Calculated properties

We ran DFT-r2SCAN on HfCrSi (space group No. 62) and found that its incompressibility is 134 GPa.
We ran DFT-r2SCAN on B20 OsSi and found that its V/N is 13 Å³ per atom. In experiments on it, the volume is 13.22 Å³/atom (diffraction).
When RbY(SeO₄)₂ (space group No. 164) is calculated with r2SCAN+rVV10, the incompressibility is 30 GPa.
We ran DFT-r2SCAN on CdGaSbS (space group No. 31) and found that its theoretical density is 5.16 g cm⁻³, its energy above the lowest-energy combination of other phases is 25 meV per atom and its cohesive energy E_c is 2.85 eV per atom.
We ran r2SCAN+DMFT at 600 K with a fixed double counting on MgCo₂ (space group No. 227) and found that its visible light transmittance of a 10 nm metal film (DMFT) is 26 %, its energy gap of the paramagnetic phase in the DMFT optical-response calculation is 0.0 eV, its ratio of DMFT to DFT optical spectral weight up to 0.5 eV is 104 %, its absorption coefficient at a wavelength of 5000 nm from dynamical mean-field theory is 34.0 per μm, its R(5000 nm) from DMFT is 87 % and its flat-surface solar absorptivity calculated by DMFT is 35.4 %.
We ran DFT-HSE06 on Ba₄InSbO₈ (space group No. 65) and found that its calculated energy gap is 4.2 eV.
When NOF (space group No. 11) is calculated with optB86b-vdW, the V/N is 14 Å³ per atom.
When Nd₅Co₂O₁₂ (space group No. 12) is calculated with Meep, on r2SCAN, the wire-grid PER at 365 nm is 8.8 dB and the optical transmission through the wire-grid polarizer (WGP) at 365 nm is 72 %.
We ran DFT-PBEsol on VPd (space group No. 123) and found that its magnetic moment is 0.0 Bohr magnetons per atom.
When Ba₂Sn₃O₈ (space group No. 12) is calculated with PBE0, of the electrons alone, at long wavelengths, the birefringence Δn is 0.079 and the index of refraction is 1.834.
When CdZnSn₂Sb₄ (space group No. 82) (gap: own, wavelength: 193, period: 100, width: 30, height: 150) is calculated with r2SCAN+rVV10, with independent particles, the n (film, λ = 193 nm) is 0.85 and the extinction coefficient k of the film at 193 nm is 2.11.
We ran DFT-r2SCAN on (CH8N5)(C4N5) (space group P21) and found that its magnetic moment is 0.0 Bohr magnetons per atom.
We ran DFT-PBEsol on the (110) surface of Ti4Cd3 (space group I4/mmm) and found that its work function is 4.1 eV.
We ran DFT-HSE06 on CuGeAsTe (space group No. 29) and found that its calculated lowest direct bandgap is 0.39 eV, its theoretical density is 5.75 g cm⁻³ and its energy above the lowest-energy combination of other phases is 12 meV per atom.
When SrGd₂O₄ (space group No. 62) (temperature: 300, mass of: Sr, mass: 137.3) is calculated with Boltzmann equation in the hybrid HSE06, with Sr's mass set to 137.3 (remark: without scattering by spins), the orientationally averaged κ_ph at T = 300 K from the BTE with HSE06 force constants and an artificial mass for one element is 2.40 W/m·K, the lattice thermal conductivity along the most conductive direction at 300 K from the Boltzmann transport equation (HSE06, atomic mass of one element changed) is 3.85 W/m·K, the lowest directional κ_L at 300 K from the HSE06 phonon Boltzmann transport equation with one element's mass modified is 1.60 W/m·K, the lattice thermal conductivity anisotropy ratio κ_max/κ_min at 300 K (BTE, HSE06, one element's mass changed) is 2.41, the mean lattice thermal conductivity κ_l at 300 K from HSE06 Boltzmann transport, with all elements monoisotopic and one assigned a different mass is 2.41 W/m·K and the lattice thermal conductivity along the a axis at 300 K from the Boltzmann transport equation using HSE06, with the mass of one element altered is 1.74 W/m·K.
We ran the bands' velocities (r2SCAN, with PBEsol's spin-orbit correction) on La2Pd6Sb (space group R-3m) (spin-orbit: if heavy) and found that its ħω_p (r2SCAN, incl. any SOC correction) is 3.31 eV.
We ran DFT-r2SCAN on Rb₂HgSnTe₄(211) (space group No. 121) and found that its specific surface energy is 0.2 J m-2.
When SrV₂O₆(100) (space group No. 62) is calculated with DFT-r2SCAN, the specific surface energy is 0.6 J m-2.
When Ge₃P₄ (space group No. 121) is calculated with DFT-r2SCAN, the V/N is 21 Å³ per atom.
When Sr6CdZr(BO3)6 (space group R-3) is calculated with DFT-HSE06, the V/N is 13 Å³ per atom.
When SnGeO₄ (space group No. 109) is calculated with r2SCAN with independent particles and HSE06's gap, the Abbe value is 35.8, the polarization anisotropy of the absorption onset is 0.82 eV, the independent-particle electronic dielectric constant is 3.77, the theoretical maximum solar cell efficiency for a film 500 nm thick is 0.3 % and the α(589 nm) is 0.00 per μm.
When Sr2Al6O11 (space group Pnnm) is calculated with DFT-r2SCAN, the V/N is 12 Å³ per atom. In experiments on it, the volume is 11.84 Å³/atom (diffraction).
We ran G₀W₀@r2SCAN on double perovskite Ba₂NiMoO₆ (space group No. 225) (start: r²SCAN) and found that its r2SCAN+G0W0 band gap is 2.97 eV, its G0W0/r2SCAN lowest spin-allowed direct bandgap is 2.98 eV, its spin splitting of the conduction band edge (r2SCAN+G0W0) is 0.00 eV and its valence band edge spin splitting (G0W0 on r2SCAN) is 0.00 eV.
When Li₄Ca₃Si₂N₆ (space group No. 12) (temperature: 300, mass of: Ca, mass: 10.0) is calculated with Boltzmann equation in r2SCAN, with Ca's mass set to 10, the average lattice thermal conductivity at 300 K (BTE, r2SCAN) with the atomic mass of one element changed is 6.61 W/m·K, the largest principal value of the r2SCAN BTE lattice thermal conductivity tensor at 300 K with the mass of one element artificially altered is 7.11 W/m·K, the lowest directional κ_L at 300 K (r2SCAN, phonon BTE, mass of one element altered) is 6.35 W/m·K, the κ_lat anisotropy ratio (max/min) at 300 K from the r2SCAN phonon BTE with mass substitution on a single element is 1.12, the orientationally averaged lattice thermal conductivity κ_l at 300 K with monoisotopic elements and mass substitution on one species (Peierls–Boltzmann equation, r2SCAN) is 6.67 W/m·K and the mean relative phonon linewidth at 300 K (BTE, r2SCAN, one element's mass changed) is 2.00 %.
We ran DFT-HSE06 on B-site ordered inverse spinel NiFe₂O₄ (space group No. 91) (temperature: 300) and found that its four-phonon scattering fraction for heat-carrying phonons at 300 K (BTE, HSE06) is 3.9 %, its Λ at κ_cum/κ_L = 0.5 (HSE06 phonon BTE, 300 K) is 220.5 nm and its increase in lattice thermal conductivity on isotopic purification at 300 K (HSE06) is 0.79 %.
We ran DFT-HSE06 on CaTbRuH₆ (space group No. 216) and found that its formation energy is -0.6 eV per atom.
We ran DFT-r2SCAN on CuNi₂O₄ (space group No. 227) and found that its theoretical density is 6.09 g cm⁻³, its energy above the lowest-energy combination of other phases is -15 meV per atom, its cohesive energy E_c is 4.51 eV per atom and its total density of states (TDOS) at E_F is 0.62 per eV per atom.
We ran DFT-HSE06 on Gd₄SiS₃ (space group No. 139) and found that its calculated energy gap is 0.0 eV.
When Na₃SbS₃ (space group No. 198) is calculated with DFT-HSE06, the calculated energy gap is 3.2 eV.
When Th₂AsTe (space group No. 166) is calculated with r2SCAN with the coupling to phonons, the r2SCAN Sommerfeld coefficient is 10.87 mJ/(mol K²).
We ran DFT-r2SCAN on Sr₆YGa(BO₃)₆ (space group No. 148) and found that its incompressibility is 91 GPa.
We ran DFT-r2SCAN on BiReO₄ (space group No. 63) and found that its minimum plasma frequency over polarization directions is 0.63 eV, its intermediate-to-maximum principal plasma frequency ratio is 0.80, its solar absorptance of a flat surface is 52 %, its daylight transmittance at a film thickness of 10 nm is 69 %, its −ε′/ε″ (633 nm) is 0.47 and its reflectivity at 633 nm is 51 %.